Computed values

Crystal; Space group; System; Theory; Remark; Result; experiment
CuAu-ordered GaAlAs2; P-4m2; -1.5% biaxial strain in the (100) plane; PBEsol; -; atomic volume 22.5 Å³/atom; -
BeSe2Zn; Pmc21, #26; -; r2SCAN+D3(BJ)-ATM; -; "average ε∞ 5.944; direction-averaged n(0) 2.438"; -
BaPdTe; P-6m2, #187; -; rev-vdW-DF2; -; lowest zone-center optical phonon frequency (negative if imaginary) 37.36 cm^-1; -
NbVMo2; P4/mmm; -; OFR2; -; computed electronic band gap 0.00 eV; -
AsAu2InS4; P1, #1; at 2 GPa; r2SCAN; -; atomic volume 22.4 Å³/atom; -
Mg2In3GaO8; R-3m; -; vdW-DF-cx; doubtful: it includes the strain energy of another functional's geometry; formation energy -2.08 eV per atom; -
AlGa2PSb2; I-4m2, #119; -; r2SCAN; -; atomic volume 26.0 Å³/atom; -
As4BeSi2Zn; I-42m, #121; -; r2SCAN; -; hole conductivity effective mass (directional harmonic mean) 0.213 m_e; -
wurtzite AsIn; P63mc, #186; +0.8% uniaxial strain along [0001]; rev-vdW-DF2; -; atomic volume 29.8 Å³/atom; unstrained AsIn (F-43m): volume 27.79 Å³/atom (diffraction)
Cl8PbSn3; Cm, #8; -; TM; doubtful: it includes the strain energy of another functional's geometry; alloy formation enthalpy from the P21/m parent compounds PbCl2 and SnCl2 2.344 meV/atom; -
Cu2CdSiSSe3; Cm; +1.6% uniaxial strain along [100]; PBE0; -; lowest zone-center optical phonon frequency (negative if imaginary) 51.29 cm^-1; -
ordered ScSbS1.5Te1.5; R-3m, #166; -; rVV10; -; atomic volume 27.6 Å³/atom; -